DFT results

formula	space group	case	expt.	functional	remark	result
SnAl₂O₄(211) slab	Ama2	-	-	r²SCAN+rVV10	may be polar	surface energy σ 1.34 J m-2
InRu₃V₂	P4/mmm	-	-	DFT-PBEsol	-	density 10.13 g/cm^3; formation energy ΔE_cp relative to the most competing phases -6 meV atom⁻¹; density of states at the Fermi level 0.92 per eV per atom
AgLi₂P(0001) slab	P6₃/mmc	-	-	DFT-r2SCAN	-	work function φ 1.99 eV
PbInBa	P6₃/mmc	-	-	DFT-r2SCAN	-	total magnetic moment per atom 0.00 μB/atom
rocksalt thulium nitride	-	-	volume 13.90 Å³/atom (diffraction)	DFT-r2SCAN	-	cell volume per atom 13.7 Å³ per atom
Y3ONS2	C2/m	-	-	DFT-r2SCAN	-	cell volume per atom 19.4 Å³ per atom
PtFe₄(001) slab	I4/mmm	-	-	DFT-r2SCAN	-	surface energy σ 2.28 J m-2
In₅Pt	I4/mcm	non-spin-polarized	-	r²SCAN+rVV10	-	shear modulus 34.5 GPa; elastic modulus 89.9 GPa
AlMg₂AgSe₄	I4̄2m	-	-	DFT-r2SCAN	-	shear modulus 18 GPa; elastic modulus 48 GPa
CdBaS₂	Pnma	-	-	G0W0 with the Wannier-Mott model (from r²SCAN)	with the binding by the Wannier-Mott model	theoretical optical bandgap at the G0W0/BSE level 2.94 eV; energy of the lowest-lying direct excitonic state at the G₀W₀+BSE level 2.94 eV
VHfGe	I4/mmm	-	-	DFT-PBEsol	-	cell volume per atom 16.1 Å³ per atom
GaFe₃Mg₂	P6₃/mmc	-	-	DFT-r2SCAN	-	total magnetic moment per atom 0.00 μB/atom
V₅TaC₄	C2/m	-	-	DFT-r2SCAN	-	formation energy per atom -0.53 eV/atom
RuSc₂	I4/mcm	-	-	DFT-r2SCAN	-	total magnetic moment per atom 0.00 μB/atom
Pb₂TeSe	R3̄m	-	-	r²SCAN+rVV10	-	bulk modulus B_0 49 GPa
Ni4Zn	I4/m	-	-	DFT-r2SCAN	-	max. atomic moment 0.60 μ_B; saturation magnetisation μ_0M_s 0.46 T; magnitude of the spin polarization at the Fermi level 56 %; ferromagnetic stabilization energy relative to the lowest competing magnetic order 28 meV per magnetic atom